Task: estimate the SCAN+rVV10 result for BaZrF6 (Cmme).
Answer: volume 15 Å³/atom
Experiment gives it a volume of 15.02 Å³/atom (293 K, diffraction).

Task: estimate the r2SCAN+rVV10 result for BaBi2Se4 (R-3m).
Answer: volume 31 Å³/atom

Q: What does optPBE-vdW give for Hg4STe3 (R3m)?
A: The volume is 35 Å³/atom.

Q: What does TM give for Li2PbBr4 (C2/m) (remark: doubtful: it relaxed to a cell whose proportions differ from the given one's by over 8%)?
A: The volume is 28 Å³/atom.

Task: estimate the r²SCAN result for SnPtS2Se2 (Imm2).
Answer: volume 24 Å³/atom

Task: estimate the r²SCAN result for Mg2CdO3 (Pmmm).
Answer: volume 11 Å³/atom

Q: What does r²SCAN give for FrCs3Br4 (Cmmm)?
A: The volume is 50 Å³/atom.

Q: What does r2SCAN+SOC give for Ti4LiCu (Cmmm)?
A: The volume is 16 Å³/atom.